formula & symmetry & system & theory & remark & result & measured \\
\hline
rhombohedral Hf1 N1 O1 Sn1 & R3m & - & MACE-MPA-0 (machine-learned potential) & without LO-TO splitting & highest Γ-point phonon frequency 463 cm-1 & - \\
orthorhombic Au1 Hg1 Pb8 & C222 & +1.5% biaxial strain parallel to (010) & vdW-DF-cx & - & calculated energy band gap 0.0 eV & - \\
monoclinic Se5 Ta1 V1 & Pm & - & PBE & - & E$_{form}$ -0.4 eV per atom & - \\
Fe2NiSi & F-43m & at 15 GPa & PBE & - & volume per atom 11 A^3/atom & - \\
Pb3Ge2Sn & P3m1 & - & PBE & - & volume per atom 36 A^3/atom & - \\
monoclinic S2 Sn1 Zn1 & Pm & -1.5% biaxial strain parallel to (010) & LDA & - & energy difference ΔE with respect to the unstrained lattice 1.967 meV per atom; mean in-plane normal stress in the tension-positive convention -0.919 GPa & - \\
orthorhombic B1 Cl4 Na1 & Cmcm & - & PBEsol & without LO-TO splitting & highest Γ-point phonon frequency 685 cm-1 & - \\
monoclinic Cu1 Ga1 O4 Si1 & Cc & +0.5% biaxial strain parallel to (001) & PBE & - & volume per atom 12 A^3/atom & - \\
trigonal Co3 Cu1 Ni2 & P$\bar{3}$m1 & - & rSCAN & doubtful: it includes the strain energy of another functional's geometry & E$_{form}$ 0.0 eV per atom & - \\
CaMn3Te4 & P-3m1 & - & PET-OMat-S (machine-learned potential) & not the ground state & single-crystal elastic constant C44 22.24 GPa & - \\
BaCaCd4Sb4 & P2/m & +4.5% uniaxial strain along [010], other dimensions held & PBE & doubtful & D(E) averaged from about 0.2 eV below to about 0.2 eV above E$_F$ 0.043 states/eV per atom & - \\
Cd4TeS3 & P-43m & - & LDA & without LO-TO splitting & highest Γ-point phonon frequency 272 cm-1 & - \\
hexagonal B1 N1 & P6$_3$/mmc & (0001) biaxial strain, ε$_∥$ = +1%, ε$_⊥$ = 0 & HSE06@PBE & - & calculated E$_g$^dir 4.831 eV & B1 N1 (hexagonal (h-B1 N1), P63/mmc): smallest direct gap 6.45 eV (film, doped, 300 K, photocurrent excitation spectroscopy) \\
TiAsCl & P3m1 & -0.5% biaxial strain in the (0001) plane & PBE+D3(BJ) & - & minimum optical phonon frequency ω$_{min}$ at the Γ point (imaginary modes negative) 141.4 cm-1 & - \\
WMoTe4 & P-6m2 & +1% biaxial strain in the (0001) plane & LDA & - & electron band mass 0.49 mₑ & - \\
trigonal ordered Cd$_2$MnS$_{1.5}$Se$_{1.5}$ & P3m1 & - & r²SCAN & - & total magnetic moment per atom 0.8 μB/atom & - \\